DFT results

According to PBEsol+D3(BJ), tetragonal SrLa2Ag (P4mm) has a DOS within ~0.2 eV of EF of 1.084 states/eV per atom. According to PBEsol, rhombohedral YNiZn4 (R3m) has a DOS within ~0.2 eV of EF of 0.535 states/eV per atom. At the rVV10 level, monoclinic Sn2TiSe4Te2 (C2/m) (pressure: 4.5 GPa) shows a DOS within ~0.2 eV of EF of 0.417 states/eV per atom. According to MN15-L, Mg2ZrN2 (P-3m1) (-3% uniaxial strain along [0001], other dimensions held) has a DOS within ~0.2 eV of EF of 0.223 states/eV per atom. According to vdW-DF-cx, orthorhombic RuIr3 (Cmmm) has a DOS within ~0.2 eV of EF of 0.906 states/eV per atom, a Fermi velocity averaged over the Fermi surface of 6.477 10⁵ m/s and an energy relative to the I4/mmm phase of 7.59 meV atom⁻¹. According to SOGGA, ZrNb2C2 (Immm) has a DOS within ~0.2 eV of EF of 0.313 states/eV per atom. At the SCAN level, tetragonal La2ScSnN (P4/mmm) (constrained to the La2YSnN lattice) shows a DOS within ~0.2 eV of EF of 0.934 states/eV per atom. At the PBEsol+SOC level, Fe3N (P6322) shows a DOS within ~0.2 eV of EF of 0.880 states/eV per atom, a largest local spin magnetic moment μ_spin of 1.940 Bohr magnetons and a magnitude of the largest atomic orbital magnetic moment of 0.037 Bohr magnetons. Experimentally, it has an ordered moment of 2.2 μB (powder, for Fe, 4.2 K, time-of-flight neutron diffraction).